| Compound | Space group | Case | Functional | Remark | Result | experimental value |
|---|---|---|---|---|---|---|
| SmAg2Ge2 | I4/mmm, No. 139 | - | DFT (PBEsol) | - | net spin moment 1.14 μ_B/atom | - |
| C8H9NOS | P-1, No. 2 | under 3 GPa | HISS | doubtful | average electron effective mass 3.30 m_0 | - |
| Sn3Bi2Se6 | P-31m, No. 162 | - | PET-MAD-S 1.6 (machine-learned potential) | - | incompressibility 40 GPa | - |
| InAl3N2Sb2 | Cmm2, No. 35 | - | BEEF-vdW | - | heat of formation -0.26 eV/atom | - |
| KVHFBr2 | Pmmm | - | DFT (PBEsol) | - | net spin moment 0.33 μ_B/atom | - |
| Ni4BPb | P4/mmm, No. 123 | - | DFT-LDA | - | heat of formation -0.04 eV/atom | - |
| Zr4AsSe5 | C2/m, No. 12 | - | hybrid DFT (HSE06) | - | cell volume per atom 23.5 Å3/atom | - |
| Ag2CoI4 | P-42m, No. 111 | ++− spin pattern | DFT-LDA | - | maximum site-projected spin moment 2.222 Bohr magnetons; energy relative to the state initialized with parallel spins -8.173 meV per Co atom | - |
| Fe3CoPtNi7 | Pmmm, No. 47 | +1% biaxial (001) strain at constant perpendicular cell length | DFT (r2SCAN) | - | theoretical E_gap 0.00 eV | - |
| HfNbCrN3 | C2/m | - | DFT (r2SCAN) | not the ground state | cell volume per atom 10.6 Å3/atom | - |
| C8H8OS2 | P-1, No. 2 | +1.5% biaxial (001) strain at constant perpendicular cell length | HSE06+D3(BJ) | - | average electron effective mass 4.49 m_0 | - |
| Fe6GaTl | P4/mmm, No. 123 | - | BEEF-vdW | - | net spin moment 1.77 μ_B/atom | - |
| In3S4 | Fd-3m, No. 227 | - | DFT-LDA | - | D(E) averaged from about 0.4 eV below to about 0.4 eV above E_F 0.317 states/eV per atom | - |
| MoNi3 | R-3m, No. 166 | - | HSEsol | - | theoretical E_gap 0.00 eV | - |
| Ba2UZnO6 | Fm-3m, No. 225 | - | hybrid DFT (HSE06) | - | theoretical E_gap 3.62 eV | - |
| URh5Al2 | I4/mmm, No. 139 | - | hybrid DFT (HSE06) | doubtful: it includes the strain energy of another functional's geometry | heat of formation -1.06 eV/atom | - |
| SrBiF5 | Immm, No. 71 | - | hybrid DFT (HSE06) | - | theoretical smallest valence-to-conduction band gap at the same k-point 5.326 eV | - |
| ordered Cd0.625Hg0.375S | P3m1, No. 156 | - | PET-OMat-S+D3(BJ) (machine-learned potential) | - | heat of formation -0.50 eV/atom | - |
| Al6O | R-3m | - | DFT (r2SCAN) | - | cell volume per atom 21.5 Å3/atom | - |
| KInS2 | Pna21 | - | DFT (PBEsol) | - | heat of formation -0.92 eV/atom | - |
| Ba2Sr2Se3Te | I4/mmm | at 8 GPa | B1WC | - | theoretical smallest valence-to-conduction band gap at the same k-point 2.217 eV | - |
| alpha-V2O5 | - | applied [001]–[010] shear of +1.5% | hybrid DFT (HSE06) | doubtful: it relaxed to a cell whose proportions differ from the given one's by over 8% | theoretical smallest valence-to-conduction band gap at the same k-point 4.019 eV; total energy per atom referenced to zero strain 0.211 meV/atom; shearing stress 0.317 GPa | unstrained V2O5 (Pmmn): smallest direct gap 2.3 eV (powder, diffuse reflectance) |
| MnRh2In | P4/mmm, No. 123 | - | PBEsol+DMFT | - | largest lasting magnetic moment of any d shell in the paramagnetic regime 4.007 Bohr magnetons; largest instantaneous d-electron local moment 4.108 Bohr magnetons | - |
| MnRhCoGe | F-43m, No. 216 | - | hybrid DFT (HSE06) | - | elastic stiffness constant C44 104.2 GPa; maximum site-projected spin moment 3.956 Bohr magnetons; Poisson's ratio (Voigt–Reuss–Hill average) 0.295; aggregate compressional wave velocity V_P 5.364 km/s; polycrystalline transverse sound velocity 2.894 km/s; Debye temperature derived from elastic moduli 407.6 K | - |